Simulation summary

Li2TlAsSe4 [I-42m] / DFT-HSE06 / conduction-band effective mass: 0.88 m0
rhombohedral CdMn2ZrO6 [R3, No. 146] / DFT-HSE06 / min. optical phonon freq. at Γ (imag. as negative): 123.2 cm⁻¹
monoclinic Sn5CdSe6 [C2/m, No. 12] / DFT-r2SCAN / calculated bandgap energy: 0.25 eV
Mg5SSeTe3 [R3m], +1.6% uniaxial strain along [0001] / DFT (LDA) / E_strained − E_unstrained: 1.445 meV atom⁻¹ / longitudinal stress in uniaxial tension (+) or compression (−): 1.023 GPa
trigonal BaSr2Bi2 [P-3m1, No. 164] / DFT-HSE06 / ΔE_f: -1.08 eV per atom
rhombohedral BeCd4Se5 [R3m, No. 160] / DFT-r2SCAN / hole effective mass (harmonic mean over directions): 0.302 m0
rhombohedral LaScO3 (lanthanum scandium oxide) [R-3, No. 148] / r2SCAN+D3(BJ) / orientationally averaged electronic relative permittivity ε_r,∞: 4.395 / mean long-wavelength refractive index: 2.096 / n_e − n_o: -0.050; vs measured: LaScO3 (Pnma): refractive index = 2.11 (film, ellipsometry at 400 nm)
YRu2GeSi [I4mm], +3% biaxial strain in the (001) plane / rMS-RPBEl / E_strained − E_unstrained: 27.69 meV atom⁻¹ / half-trace of the in-plane stress tensor (compression negative): 8.346 GPa
monoclinic Sc2InAlN4 [Cm, No. 8] / DFT-r2SCAN / ΔE_f: -1.35 eV per atom
tetragonal Cu2InGaS4 [I-4, No. 82] / DFT (LDA) / cell volume per atom: 19.0 Å³/atom
cubic ZrV3C4 [Pm-3m, No. 221] / DFT-HSE06 / ΔE_f: -0.47 eV per atom
rhombohedral Cd2Be3S3Se2 [R3m, No. 160] / DFT-r2SCAN / conduction-band effective mass: 0.24 m0
hexagonal KLiTe [P-6m2, No. 187] / DFT-PBEsol (remark: without LO-TO splitting) / highest phonon wavenumber at q = 0 (without LO–TO splitting): 355 cm⁻¹
tetragonal LaGa4 [I4/mmm, No. 139] / vdW-DF (remark: without LO-TO splitting) / highest phonon wavenumber at q = 0 (without LO–TO splitting): 219 cm⁻¹
monoclinic Cd3Te2Se [Cm, No. 8] / DFT-HSE06 / average nearest-neighbor distance around Se (CN = 4): 2.698 Å / average nearest-neighbor distance around Te (CN = 4): 2.827 Å
orthorhombic Ca4Bi6O13 [Amm2, No. 38] / HISS / calculated min. direct gap: 3.406 eV; vs measured: band gap = 2.82 eV (powder, diffuse reflectance)
hexagonal BaPtTe [P63/mmc, No. 194] / PET-OMAD-S (machine-learned potential) / ΔE_f: -1.07 eV per atom
hexagonal RbScO2 [P63/mmc, No. 194], uniaxial strain ε = +2% along [1-100] / DFT-r2SCAN / mean ε_trans: -0.396 %
rhombohedral Hf3N [R-3c, No. 167] / DFT-PBEsol / bulk elastic modulus: 160 GPa
rhombohedral ordered Ga0.5Al0.5N [R-3m, No. 166], under 4.5 GPa / GLLB-SC / calculated bandgap energy: 4.47 eV
Hf2PdAl3 [R-3m] / rev-vdW-DF2 / stiffness matrix element C33: 264.7 GPa / stiffness matrix element C44: 78.29 GPa / Poisson's ratio (Voigt–Reuss–Hill average): 0.246 / polycrystalline P-wave velocity: 5.248 km s⁻¹ / isotropic aggregate V_S: 3.047 km s⁻¹ / Debye temperature from elastic constants: 391.8 K
tetragonal NbWRu6Si4 [I4/mmm, No. 139], under 6 GPa / rev-vdW-DF2 / density of states within about 0.4 eV of the Fermi energy: 0.497 states/eV per atom
tetragonal CaNiGa6 [P4/mmm, No. 123] / DFT-PBEsol (remark: doubtful) / lattice constant c: 8.048 Å
KRbI2BrCl [P1] / DFT-PBEsol / isotropic aggregate V_S: 1.065 km s⁻¹ / Debye temperature from elastic constants: 103.9 K